[PET-MAD-S 1.6 (machine-learned potential)] Se in No. 221: Hill shear modulus = 17.24 GPa, aggregate Young's modulus Y (VRH) = 47.97 GPa, elastic stiffness coefficient c11 = 123.0 GPa, elastic stiffness coefficient c12 = 48.81 GPa, elastic stiffness coefficient c44 = 9.74 GPa, ν (Hill average) = 0.391 [experimental value: Se (amorphous): shear modulus = 3.74 GPa (glass, listed for glass transition range), Young's modulus = 10.3 GPa (293 K), Poisson's ratio = 0.331 (298 K)]
[DFT (LDA)] O6 Pb1 Sr1 Ti2 in No. 225: Hill shear modulus = 114.3 GPa, aggregate Young's modulus Y (VRH) = 288.8 GPa, elastic stiffness coefficient c11 = 362.6 GPa, elastic stiffness coefficient c12 = 123.9 GPa, elastic stiffness coefficient c44 = 111.0 GPa
[DFT (LDA)] zinc-blende AlP in F-43m: Hill shear modulus = 47.10 GPa, aggregate Young's modulus Y (VRH) = 119.8 GPa, elastic stiffness coefficient c11 = 130.1 GPa, elastic stiffness coefficient c12 = 66.00 GPa, elastic stiffness coefficient c44 = 60.96 GPa
[MACE-MPA-0+D3(BJ) (machine-learned potential)] ordered In0.5Ga0.5S0.25Se0.75 in No. 156: Hill shear modulus = 16.21 GPa, aggregate Young's modulus Y (VRH) = 41.02 GPa, elastic stiffness coefficient c11 = 77.14 GPa, elastic stiffness coefficient c12 = 29.11 GPa, elastic stiffness coefficient c13 = 10.08 GPa, elastic stiffness coefficient c33 = 35.62 GPa
[DFT-PBE] spinel Si3N4: Hill shear modulus = 250.1 GPa, aggregate Young's modulus Y (VRH) = 583.7 GPa, energy relative to the P63/m phase = 140.2 meV atom⁻¹ [experimental value: shear modulus = 148 GPa (γ, spinel, nanoindentation), Young's modulus = 583.8 GPa (cubic spinel (gamma), ceramic, Brillouin scattering)]
[SevenNet-l3i5 (machine-learned potential)] Al8 Cu1 Ni1 W2 in No. 123: Hill shear modulus = 49.69 GPa, aggregate Young's modulus Y (VRH) = 130.2 GPa, elastic stiffness coefficient c11 = 146.4 GPa, elastic stiffness coefficient c12 = 108.5 GPa, elastic stiffness coefficient c13 = 79.23 GPa, elastic stiffness coefficient c33 = 204.2 GPa
[PET-OMAD-S+D3(BJ) (machine-learned potential)] ordered In0.5Ga0.5Se in No. 186: Hill shear modulus = 16.23 GPa, aggregate Young's modulus Y (VRH) = 42.20 GPa, elastic stiffness coefficient c11 = 75.76 GPa, elastic stiffness coefficient c12 = 26.93 GPa, elastic stiffness coefficient c13 = 15.13 GPa, elastic stiffness coefficient c33 = 57.17 GPa
[DFT-PBEsol] ordered In0.75Al0.25P in No. 115: Hill shear modulus = 35.00 GPa, aggregate Young's modulus Y (VRH) = 90.26 GPa, elastic stiffness coefficient c11 = 126.4 GPa, elastic stiffness coefficient c12 = 32.99 GPa, elastic stiffness coefficient c13 = 56.19 GPa
[PET-MAD-S 1.6 (machine-learned potential)] Bi2 Mg1 Sn1 in No. 160: Hill shear modulus = 9.55 GPa, aggregate Young's modulus Y (VRH) = 25.82 GPa, elastic stiffness coefficient c11 = 54.50 GPa, elastic stiffness coefficient c12 = 31.35 GPa, elastic stiffness coefficient c13 = 17.78 GPa, elastic stiffness coefficient c33 = 33.18 GPa
[PET-OMAD-S (machine-learned potential)] Bi2O2Te in I4/mmm: Hill shear modulus = 35.84 GPa, aggregate Young's modulus Y (VRH) = 93.28 GPa, elastic stiffness coefficient c11 = 151.3 GPa, elastic stiffness coefficient c12 = 73.20 GPa, elastic stiffness coefficient c13 = 43.81 GPa, elastic stiffness coefficient c33 = 103.7 GPa
[PET-OMAD-S (machine-learned potential)] C2 Hf1 W1 in No. 123: Hill shear modulus = 150.0 GPa, aggregate Young's modulus Y (VRH) = 384.3 GPa, elastic stiffness coefficient c11 = 485.7 GPa, elastic stiffness coefficient c12 = 245.3 GPa, elastic stiffness coefficient c13 = 133.9 GPa, elastic stiffness coefficient c33 = 637.5 GPa
[DFT-PBE] Bi1 Li1 Te2 in No. 166: Hill shear modulus = 17.55 GPa, aggregate Young's modulus Y (VRH) = 44.08 GPa, elastic stiffness coefficient c11 = 59.56 GPa, elastic stiffness coefficient c12 = 18.61 GPa, elastic stiffness coefficient c13 = 17.99 GPa
[SevenNet-l3i5 (machine-learned potential)] C1 N2 Nb1 Ta2 in No. 156: Hill shear modulus = 159.4 GPa, aggregate Young's modulus Y (VRH) = 411.0 GPa, elastic stiffness coefficient c11 = 526.8 GPa, elastic stiffness coefficient c12 = 223.3 GPa, elastic stiffness coefficient c13 = 182.0 GPa, elastic stiffness coefficient c33 = 716.7 GPa
[CHGNet 0.3.0 (machine-learned potential)] ordered In0.5Al0.5Sb in No. 156: Hill shear modulus = 2.50 GPa, aggregate Young's modulus Y (VRH) = 7.31 GPa, elastic stiffness coefficient c11 = 32.86 GPa, elastic stiffness coefficient c12 = 26.70 GPa, elastic stiffness coefficient c13 = 29.03 GPa, elastic stiffness coefficient c33 = 43.28 GPa
[PET-OMat-S+D3(BJ) (machine-learned potential)] Be2 Bi1 I1 in No. 156: Hill shear modulus = 14.50 GPa, aggregate Young's modulus Y (VRH) = 36.37 GPa, elastic stiffness coefficient c11 = 65.52 GPa, elastic stiffness coefficient c12 = 43.85 GPa, elastic stiffness coefficient c13 = 0.33 GPa, elastic stiffness coefficient c33 = 33.91 GPa
[PET-OMat-S (machine-learned potential)] Li1 Mg1 Sn1 in No. 216: Hill shear modulus = 12.08 GPa, aggregate Young's modulus Y (VRH) = 33.15 GPa, elastic stiffness coefficient c11 = 60.18 GPa, elastic stiffness coefficient c12 = 34.94 GPa, elastic stiffness coefficient c44 = 11.73 GPa, ν (Hill average) = 0.372
[DFT-PBEsol] Cu (remark: doubtful): Hill shear modulus = 61.58 GPa, aggregate Young's modulus Y (VRH) = 165.8 GPa, elastic stiffness coefficient c11 = 221.7 GPa, elastic stiffness coefficient c12 = 158.7 GPa, elastic stiffness coefficient c44 = 96.29 GPa, ν (Hill average) = 0.346 [experimental value: shear modulus = 45 GPa (approximate), Young's modulus = 120 GPa (hard drawn), C11 = 168.4 GPa (single crystal, 300 K), C12 = 121.4 GPa (A1, single crystal, 298 K, adiabatic), C44 = 75.42 GPa (295 K, reviewed average of published adiabatic measurements), Poisson's ratio = 0.33 (polycrystal, cast)]
[MACE-MPA-0 (machine-learned potential)] Cd3 Hf4 O12 Sn1 in No. 204: Hill shear modulus = 79.86 GPa, aggregate Young's modulus Y (VRH) = 208.0 GPa, elastic stiffness coefficient c11 = 307.5 GPa, elastic stiffness coefficient c12 = 109.3 GPa, elastic stiffness coefficient c44 = 69.11 GPa, ν (Hill average) = 0.302
[SevenNet-l3i5 (machine-learned potential)] In2Ga3N5 in R3m: Hill shear modulus = 66.61 GPa, aggregate Young's modulus Y (VRH) = 174.0 GPa, elastic stiffness coefficient c11 = 257.4 GPa, elastic stiffness coefficient c12 = 101.3 GPa, elastic stiffness coefficient c13 = 82.21 GPa, elastic stiffness coefficient c33 = 299.3 GPa
[PET-OMat-S (machine-learned potential)] GaAl2N2As in P3m1: Hill shear modulus = 45.34 GPa, aggregate Young's modulus Y (VRH) = 120.1 GPa, elastic stiffness coefficient c11 = 162.6 GPa, elastic stiffness coefficient c12 = 61.29 GPa, elastic stiffness coefficient c13 = 97.05 GPa, elastic stiffness coefficient c33 = 220.4 GPa
[PET-OMat-S (machine-learned potential)] Co2 Fe3 Pt1 in No. 123: Hill shear modulus = 74.94 GPa, aggregate Young's modulus Y (VRH) = 198.5 GPa, elastic stiffness coefficient c11 = 259.6 GPa, elastic stiffness coefficient c12 = 139.0 GPa, elastic stiffness coefficient c13 = 162.3 GPa, elastic stiffness coefficient c33 = 252.1 GPa
[PET-OMat-S (machine-learned potential)] MnFeP2 in Cc: Hill shear modulus = 114.7 GPa, aggregate Young's modulus Y (VRH) = 281.8 GPa, Γ-point frequency of the computational cell's topmost phonon branch = 423.5 1/cm, energy relative to the Pmn21 ordering = -6.931 meV atom⁻¹
[DFT-PBEsol] RuAsSb in Pmn21: Hill shear modulus = 95.81 GPa, aggregate Young's modulus Y (VRH) = 236.4 GPa, ν (Hill average) = 0.234, polycrystalline longitudinal sound velocity = 5.603 km s⁻¹, polycrystalline shear wave velocity = 3.302 km s⁻¹, Debye temperature derived from elastic moduli = 410.0 K
[PET-OMat-S (machine-learned potential)] CaF2-type PtGa2: Hill shear modulus = 19.68 GPa, aggregate Young's modulus Y (VRH) = 55.14 GPa, elastic stiffness coefficient c11 = 114.2 GPa, elastic stiffness coefficient c12 = 81.92 GPa, elastic stiffness coefficient c44 = 22.47 GPa